Ag5Ti2 (space group I4/mmm), (110) surface plane, thickness t = 6.1 Å by EAM (force field) -> surface energy per unit area 1.09 J m-2
NbTaC2 (space group I4_1/amd), (101) surface plane, thickness t = 8.0 Å by r²SCAN -> average nearest-neighbor distance 2.076 angstrom, film thickness (nucleus to nucleus) 6.996 angstrom, shortest interatomic distance d_min 2.012 angstrom
PdNbZr2 (space group P4/mmm), (110) surface plane, thickness t = 4.7 Å by PET-OMAD-S (machine-learned potential) -> surface energy per unit area 1.61 J m-2
Al3Ru6TaTi2 (space group P-3m1), (10-10) surface plane, thickness t = 3.7 Å by vdW-DF2 -> WF 4.60 eV
PdLi2I6 (space group P-31m) by PET-OMAD-S+D3(BJ) (machine-learned potential) -> Hill-averaged shear modulus GH 9.11 GPa, Hill-averaged Young's modulus 23.85 GPa, stiffness matrix element C11 38.90 GPa, stiffness matrix element C12 13.69 GPa, stiffness matrix element C13 11.79 GPa, stiffness matrix element C33 35.04 GPa
B1 cadmium selenide, W at the Cd position, 1 of 16 replaced by SevenNet-0 (machine-learned potential) -> ΔE_sub 1.15 eV
Pb3TeO4I2 (space group Amm2), (010) surface plane, thickness t = 11.4 Å by LDA (remark: doubtful: it includes the strain energy of another functional's geometry) -> surface energy per unit area 0.61 J m-2
ZnSiAs2 (space group Ama2) by PBEsol -> cell volume per atom 21.5 Å³/atom
Mg4Rh3Ni (space group R-3m), Zn substituting for Mg (next to 3 Ni and 5 Rh), 1 in 16 by r²SCAN -> a 4.330 angstrom, c lattice constant 21.23 angstrom, avg. dopant–NN distance (8 neighbors) 2.585 angstrom, per-atom volume change ΔV/V0 -0.813 %
zinc-blende ZnS (space group F-43m), Re substituting for Zn, 6.25% Re by WC -> total spin moment ms of the cell 0.926 Bohr magnetons, max. atomic spin moment ms 0.454 Bohr magnetons
ZrTaC2, (010) film, about 9 Å thick, with Mo for the outermost Ta by HSE06 -> calculated Eg 0.00 eV
YbIn3 (space group Pm-3m), (111) surface, 10.5 Å film by LDA (remark: doubtful: it includes the strain energy of another functional's geometry) -> surface energy per unit area 0.85 J m-2
SnMg2SiN4 (space group P222_1) by PET-MAD-S 1.6+D3(BJ) (machine-learned potential) -> bulk modulus B 154 GPa
Pd2PtHf (space group Cmcm), (001) surface plane, thickness t = 4.6 Å by HSE06 -> WF 4.93 eV
VNbI6 (space group P-31m) by LDA (remark: doubtful: the moment doesn't fit the electron count, so bands are partly filled on this k-mesh) -> max. atomic spin moment ms 2.042 Bohr magnetons
AlGa3N4 (space group R3m), (11-20) surface plane, thickness t = 4.7 Å by HSE06 -> calculated smallest direct gap 2.479 eV; vs observed: AlGa3N4 (alloy, P63mc): band gap = 3.95 eV (film, 106 nm, 300 K, spectroscopic ellipsometry)
HfTi3Sn2 (space group Amm2) by PET-OMAD-S (machine-learned potential) -> E_mix (ref. Ti2Sn and Hf2Sn, both P63/mmc) 54.78 meV/atom
GaBa6Sb2 (space group P31m) by HSE06 -> density of states within about 0.4 eV of the Fermi energy 0.850 states/eV per atom
Ba4PtPd2 (space group I-42d), neutral Pd-on-Pt antisite, 28-atom cell, from the pure elements by MACE-MPA-0 (machine-learned potential) -> E_f 0.49 eV
AlPt5Mg4 (space group P4/mmm) by BEEF-vdW -> density of states within about 0.4 eV of the Fermi energy 0.248 states/eV per atom
Ti2HfN3 (space group C2/m) by PBEsol -> density of states within about 0.4 eV of the Fermi energy 0.383 states/eV per atom
rhombohedral LAO (space group R-3c), Mo at the Al position, 1 of 8 replaced by HSE06 (remark: doubtful) -> calculated maximum bandgap in the neighbourhood of the Fermi energy 3.088 eV; vs observed: undoped LaAlO3 (perovskite, R-3c): band gap = 5.6 eV
Zn4RhZr5 (space group P4/mmm), neutral B interstitial, supercell size: 40 atoms by PBEsol -> density of states within about 0.4 eV of the Fermi energy 0.549 states/eV per atom
GaIn3Zn4Ca2 (space group P-4m2), neutral Ca-on-In antisite (5-fold site), supercell size: 30 atoms by PBEsol -> density of states within about 0.4 eV of the Fermi energy 0.355 states/eV per atom